Computed values

compound; symmetry; system; method; volume [Å³ per atom]; expt.
WSTe; R3m, #160; -1% biaxial strain in the (0001) plane; r2SCAN+rVV10; 21.4; -
TeSe2; C2/m, #12; -; rev-vdW-DF2; 32.0; -
LiScRhAs; F-43m, #216; -; PET-MAD-S 1.6 (machine-learned potential); 14.9; -
zinc blende BeS; F-43m, #216; -1% uniaxial strain along [001]; PET-OMat-S (machine-learned potential); 14.4; -
GaBNP; P3m1, #156; -3% biaxial strain in the (10-10) plane; PET-OMat-S (machine-learned potential); 11.5; -
TaNi2; I4/mmm; -; LDA; 12.5; volume = 13.11 Å³/atom (diffraction)
VSiC2; R3m, #160; -; r2SCAN+SOC; 10.9; -
In2Ga2As3Sb; P3m1, #156; -; SG4; 26.8; -
MgCd2Hg2S5; R3m; -; BEEF-vdW; 26.4; -
InGa3P3Sb; R3m, #160; -; PBEsol; 23.4; -
CdZnSe2; I-42d, #122; -; PBEsol; 25.0; -
In4AlN5; Imm2, #44; -; GFN1-xTB (tight binding); 16.2; -
HfMo; Fd-3m, #227; -; HISS; 18.0; -
LiCdSb; F-43m, #216; -; r2SCAN+D3(BJ); 24.3; -
Sc2Au3Ag; P4mm; -; r²SCAN; 18.4; -
Pt3RhCu2Al6; I4mm, #107; +2% biaxial strain in the (001) plane; HSE06; 14.1; -